Simulation summary

Calculations on orthorhombic Mo2C (+1.5% biaxial strain in the (100) plane, other dimensions held) with hybrid DFT (HSE06) yield a mean density of states in a window of roughly ±0.4 eV centred on EF of 0.430 states/eV per atom, a strain-induced change in total energy of 12.14 meV atom⁻¹ and an average in-plane stress (tensile positive) of 10.32 GPa.
With DFT-PBEsol, we obtain for Ti2MoSiGe5 [No. 5] an E_f of -0.5 eV per atom.
Calculations on MgSn2HgSe4 [No. 10] with DFT (r2SCAN) yield a cell volume per atom of 25 Å³ per atom.
With DFT (r2SCAN), we obtain for Cs2Al2Se3S [Pm] a conduction-band effective mass of 0.35 m₀.
Experimentally, unstrained BaSi2 (phase not stated) has a band gap of 1.3 eV (approximate value). Calculations on EuGe2-type BaSi2 (+1.5% biaxial strain in the (11-20) plane, other dimensions held) with MS1 yield a computed energy band gap of 0.0 eV.
Calculations on Y2ZrN3 [P-3m1] with DFT-PBEsol yield a mean density of states in a window of roughly ±0.2 eV centred on EF of 0.188 states/eV per atom.
With vdW-DF, we obtain for Sn3SiC6 [R3m] (remark: doubtful: it includes the strain energy of another functional's geometry) an E_f of 1.3 eV per atom.
With vdW-DF3-opt2, we obtain for CrRh [R-3m] (remark: not the ground state; doubtful) a mean density of states in a window of roughly ±0.2 eV centred on EF of 1.218 states/eV per atom, an average Fermi velocity of 4.052 10⁵ m/s and a total-energy difference E − E_Pmma of 139.0 meV atom⁻¹.
Calculations on MnPbSb2O8 [Cmmm] with rMS-RPBEl yield a magnetic moment per atom of 0.3 Bohr magnetons per atom.
Calculations on Sc3VRu4 [No. 166] (-0.75% biaxial strain in the (0001) plane) with WC yield a mean density of states in a window of roughly ±0.2 eV centred on EF of 0.581 states/eV per atom.
As measured, unstrained InN (P63mc) has a volume of 15.39 Å³/atom (diffraction). With DFT-PBEsol, we obtain for rock salt InN (-0.8% biaxial strain in the (001) plane) a cell volume per atom of 12 Å³ per atom.
Calculations on Mo2Re2S3Te5 [No. 156] (at 1 GPa) with rVV10 yield a cell volume per atom of 23 Å³ per atom.
With vdW-DF3-opt1, we obtain for LaRhH6 [No. 166] a lowest zone-center optical phonon frequency (negative if imaginary) of 84.50 cm⁻¹.
Calculations on Ag3NbSeTe3 [R3m] with hybrid DFT (HSE06) yield a computed minimum vertical band gap of 2.205 eV and a directionally averaged hole effective mass (harmonic mean) of 0.477 m₀.
Calculations on C3H5AuClN [P21/m] with r²SCAN+D3(BJ) yield a directionally averaged hole effective mass (harmonic mean) of 3.358 m₀.
Calculations on AgNCO [No. 11] (at 3 GPa) with rev-vdW-DF2 (remark: doubtful) yield a conduction-band effective mass of 1.70 m₀.
With SevenNet-0 (machine-learned potential), we obtain for Ca4PbSeI2 [No. 10] (remark: doubtful: it relaxed to a cell whose proportions differ from the given one's by over 8%) an incompressibility of 26 GPa.
Calculations on ZrNbCN [Pmma] (+1% biaxial strain in the (001) plane) with AM05 yield a mean density of states in a window of roughly ±0.2 eV centred on EF of 0.260 states/eV per atom.
With DFT-PBEsol, we obtain for Hf2Ir3Ni3 [No. 47] (-0.75% biaxial strain in the (010) plane) a cell volume per atom of 14 Å³ per atom.
With HISS, we obtain for PuIn3 [No. 123] (remark: not the ground state) a magnetic moment per atom of 0.0 Bohr magnetons per atom.
Calculations on MoReGaC [No. 164] (on the lattice of MoMnGaC) with DFT-PBEsol yield a mean density of states in a window of roughly ±0.2 eV centred on EF of 0.704 states/eV per atom.
With DFT (r2SCAN), we obtain for Si5GeC4 [No. 44] (+2% uniaxial strain along [100]) a computed energy band gap of 0.0 eV.
Calculations on TiSn2S3Se3 [No. 146] (+2% uniaxial strain along [11-20]) with vdW-DF2 yield a computed energy band gap of 0.0 eV.
With DFT (r2SCAN), we obtain for CrVO4-type InVO4 (+2% biaxial strain in the (001) plane) (remark: doubtful) a directionally averaged hole effective mass (harmonic mean) of 1.996 m₀.
With r²SCAN+D3(BJ), we obtain for CO2-III (at 4 GPa) a lowest zone-center optical phonon frequency (negative if imaginary) of 94.66 cm⁻¹.
With DFT-PBEsol, we obtain for Cd3BeSSe3 [No. 156] a conduction-band effective mass of 0.10 m₀.
Calculations on Ru2FeAl [No. 225] (-1.6% biaxial strain in the (110) plane) with DFT-PBEsol (remark: not the ground state) yield a cell volume per atom of 13 Å³ per atom.
With hybrid DFT (HSE06), we obtain for TiMn4Mo [No. 216] a cell volume per atom of 12 Å³ per atom.
In the lab, AgAlS2 (I-42d) at ambient pressure shows a volume of 20.80 Å³/atom (diffraction). With hybrid DFT (HSE06), we obtain for chalcopyrite AgAlS2 [I-42d] (at 2 GPa) a cell volume per atom of 21 Å³ per atom.
Calculations on Na2H16SO12 [P-1] (+1.5% biaxial strain in the (001) plane) with rVV10 yield a conduction-band effective mass of 0.51 m₀.
Calculations on C18H16Se2 [No. 14] with r²SCAN+D3(BJ) yield an average nearest-neighbor distance at the 2-coordinate Se site of 1.884 Å.
Calculations on Cd3Zn5Se4Te4 [No. 160] with hybrid DFT (HSE06) yield a computed minimum vertical band gap of 0.934 eV.